At the HSE06 level, ordered CdSe0.5S0.5 in P3m1 shows a calculated Eg (direct) of 1.73 eV.
At the HSE06 level, Y2HfO5 in Pnma shows a calculated Eg (direct) of 5.29 eV and a calculated energy gap including spin-orbit interaction of 5.29 eV.
According to HSE06, PaSbO5 in C2/c has a calculated Eg (direct) of 4.79 eV, a calculated energy gap including spin-orbit interaction of 4.58 eV, a ρ of 7.34 g/cm³ and a ΔE vs. competing phases of -98 meV per atom.
At the HSE06 level, La6MnSn2S14 in P3 shows a calculated Eg (direct) of 2.81 eV.
When BeP2 (phase not stated) is measured, the density is 2.49 g/cm³. At the HSE06 level, beryllium diphosphide in C2/c shows a calculated Eg (direct) of 1.64 eV, a ρ of 2.51 g/cm³ and a ΔE vs. competing phases of -226 meV per atom.
According to HSE06, Nd3BiO6 in Ia-3 (remark: 4f levels left out) has a calculated Eg (direct) of 3.52 eV.
According to HSE06, Ba5Bi2O2 in P4/mmm has a calculated Eg (direct) of 0.71 eV.
In experiments on Ca3GaAs3 (Pnma), the density is 4.02 g/cm³ (orthorhombic, calculated from X-ray cell). According to r²SCANh, Ca3GaAs3 in Pnma has a calculated Eg (direct) of 1.18 eV, a calculated energy gap including spin-orbit interaction of 1.12 eV, a ρ of 4.01 g/cm³ and a ΔE vs. competing phases of -37 meV per atom.
According to HSE06, Ba3MoO6 in P21/c has a calculated Eg (direct) of 3.71 eV, a ρ of 5.99 g/cm³ and a ΔE vs. competing phases of 20 meV per atom.
According to HSE06, CuIn2PS2 in I-4m2 has a calculated Eg (direct) of 1.04 eV, a ρ of 4.69 g/cm³ and a ΔE vs. competing phases of 15 meV per atom.
As measured, Bi2Te1.5S1.5 (alloy, R-3m) has a band gap of 0.2 eV (ARPES at 10-80 K). According to HSE06+D3, ordered Bi2Te1.5S1.5 in R3m has a calculated Eg (direct) of 0.56 eV, a ρ of 7.72 g/cm³ and a ΔE vs. competing phases of 15 meV per atom.
In the lab, SrCl2 (Fm-3m) shows a band gap of 7.5 eV. At the HSE06 level, fluorite-type strontium chloride in Fm-3m shows a calculated Eg (direct) of 6.82 eV.